Formula; Symmetry; Case; Method; Remark; Calculated minimum vertical band gap [eV]; measured
Sc₃GaN₄; I4/mmm; -; r2SCAN; -; 0.958; -
Ba2ScTaO6; Pmm2; -3% biaxial strain in the (010) plane, other dimensions held; B3LYP; -; 2.776; unstrained Ba2ScTaO6 (Fm-3m): band gap 4.66 eV (powder, diffuse reflectance)
ZnZrF₆; Fm3̄m; -; HSE06; -; 8.798; -
CrO₃; Ama2; -; GW (G0W0 from PBE); doubtful: the step to a band edge, which was taken from another method's bands, may not hold here; 4.065; optical gap 2.0 eV
GeSi₃; Pmm2; -; HSE06; -; 1.221; -
NaBrF; I4/mmm; at a pressure of 3 GPa; PBE; -; 0.993; -
MgCd₂S₂Se; P3m1; -; r2SCAN; -; 1.616; -
TiSn₂S₃Se₃; -; freestanding sheet, uniaxial strain of -1% parallel to the shortest primitive vector; HSE06; -; 1.292; -
SnO₂; P4₂/mnm; at the lattice parameters of WO₂; HSE06; -; 3.402; SnO2 (P42/mnm): band gap 3.7 eV (n-type)
Cs₂Pb₂Cl₃I₃; Pmm2; -; HSE06@PBE; -; 2.416; -
rock-salt RbBr; Fm-3m; -3% uniaxial strain along [001]; GW (G0W0 from PBE); -; 6.787; unstrained RbBr (rocksalt, Fm-3m): band gap 7.4 eV
BaCaTi₂O₆; P4/mmm; +4.5% biaxial strain in (110), no Poisson relaxation; PBE; -; 1.753; -
SnSiO₄; C222₁; -; B3LYP; -; 5.068; -
CsCl-type TlI; Pm3̄m; -; HSE06@PBE; -; 2.618; TlI (Cmcm): band gap 2.8 eV
Li₈TiO₆; R3̄; -; PBE0; -; 5.888; -
InGa2AlO6; R3; -; HSE06@PBE; -; 4.091; -
cubic CaZrO₃; Pm3̄m; at a pressure of 1.5 GPa; GW (G0W0 from PBE); -; 5.431; -
Hf₃Zr₃N₄O₆; Cm; +3% strain applied along the [010] axis; r2SCAN; -; 3.348; -
Cd₂SeTe; R3m; at the lattice parameters of Hg₂SeTe; LDA; doubtful: the gap is so narrow that the bands may be crossed or inverted; 0.050; -
B₂AlSb₃; Imm2; -; r2SCAN; -; 0.745; -
MgCdZn₂S₄; P3m1; -3% [0001] uniaxial strain, lateral dimensions fixed; PBE; -; 1.720; -
Ge2SiN4; Pm; -; HSE06@PBE; -; 4.394; -
Pb3STe2; I4/mmm; -; B3LYP; -; 1.197; -
Zn₂Sc₃AlO₈; R3̄m; under biaxial strain of +2% in the (0001) plane; WC; -; 2.887; -